Q: What does LDA give for BaZn2Si2O7 (space group Cmcm) (+4.5% shear strain between [100] and [001])?
A: The theoretical smallest direct gap is 3.449 eV.

Task: estimate the r2SCAN result for Ta2Ir (space group I4/mmm) (uniaxial [001] strain of -2%).
Answer: theoretical band gap 0.0 eV

Q: What does PBEsol give for HgCr2O4 (space group I41/amd) ((100) in-plane biaxial strain of -3%)?
A: The volume is 11 Å³/atom.
Experimentally, unstrained HgCr2O4 (Fd-3m) has a volume of 11.53 Å³/atom (293 K, diffraction).

Q: What does r2SCAN give for Ga2AlNSb2 (space group P3m1)?
A: The volume is 23 Å³/atom.

Q: What does r2SCAN give for PtNiAl2 (space group Fm-3m)?
A: The lattice constant a is 5.946 Å, the density is 9.726 g/cm³, the mean distance to the nearest neighbour is 2.574 Å and the shortest distance from Pt to another atom is 2.574 Å.

Q: What does rSCAN give for RuNi3 (space group Pm-3m) (on the lattice of RuPd3)?
A: The net magnetic moment is 1.3 μB/atom.

Q: What does PBEsol give for MnZnGa4O8 (space group F-43m) ((111) in-plane biaxial strain of -2%)?
A: The volume is 10 Å³/atom.

Task: estimate the HSE06 result for MnFe2Al (space group P4/mmm) (on the lattice of MnFe2Ga).
Answer: density of states within about 0.2 eV of the Fermi level 0.448 states/eV per atom, spin polarisation near the Fermi level -39.11 % and largest spin moment on one atom 3.910 μB

Task: estimate the PBEsol result for RuIr3O8 (space group Immm).
Answer: volume 10 Å³/atom

Q: What does WC give for VPt3Zn2 (space group P4/mmm)?
A: The density of states within about 0.2 eV of the Fermi level is 0.508 states/eV per atom.

Q: What does SevenNet-l3i5 (machine-learned potential) give for MgLa2Co2 (space group Cmmm) (uniaxial [001] strain of +2.4%) (remark: doubtful: it relaxed to a cell whose proportions differ from the given one's by over 8%)?
A: The energy relative to the unstrained cell is 1.726 meV/atom and the uniaxial stress, positive in tension is 0.984 GPa.

Q: What does PBEsol give for ZrMnIr (space group Imma)?
A: The formation energy is -0.6 eV/atom.

Q: What does PBE0 give for ScAgZrSe4 (space group Imma)?
A: The theoretical band gap is 1.6 eV.

Q: What does r2SCAN give for Ga6NP4As (space group P3m1)?
A: The elastic constant C44 is 49.38 GPa, the Poisson's ratio (Hill average) is 0.261, the Vickers hardness (empirical estimate) is 7.776 GPa, the longitudinal speed of sound in a polycrystal is 5.910 km/s, the transverse speed of sound in a polycrystal is 3.361 km/s and the elastic Debye temperature is 415.7 K.

Task: estimate the LDA result for AlBNSb (space group P3m1).
Answer: density of states within about 0.4 eV of the Fermi level 0.158 states/eV per atom

Task: estimate the PBEsol result for CoPSe (space group P213).
Answer: volume 14 Å³/atom

Q: What does rev-vdW-DF2 give for HCl3 (space group P21/m)?
A: The volume is 23 Å³/atom.

Q: What does SCAN give for SiO2 (space group P6322) (uniaxial [1-100] strain of -2%)?
A: The mean electron effective mass is 0.57 m_e.
In experiments on SiO2 (amorphous), the electron mass is 0.5 m_e (film, tunnelling effective mass, thermally grown thin oxide, Fowler-Nordheim tunnelling).

Q: What does r2SCAN give for MnAlBSnO6 (space group R3) (fixed HgAlBSnO6 cell)?
A: The largest spin moment on one atom is 4.537 μB.

Q: What does HSE06 give for ordered LiCl0.5I0.25Br0.25 (space group I-4)?
A: The theoretical smallest direct gap is 5.839 eV.

Q: What does EAM (force field) give for PdAu4Ag3 (space group I4/mmm) ((001) in-plane biaxial strain of +2.4%)?
A: The energy relative to the unstrained cell is 5.518 meV/atom and the mean in-plane stress, positive in tension is 2.050 GPa.

Q: What does PBEsol give for CdMg7S6Se2 (space group P3m1) (+3% biaxial strain in the (0001) plane)?
A: The theoretical band gap is 2.3 eV.

Q: What does HSE06 give for ordered Hf0.5Ti0.5In2Al3 (space group I-42m)?
A: The theoretical band gap is 0.0 eV.

Task: estimate the MS1 result for ZrPd2Cu (space group I4/mmm) (remark: doubtful: it includes the strain energy of another functional's geometry).
Answer: formation energy -0.7 eV/atom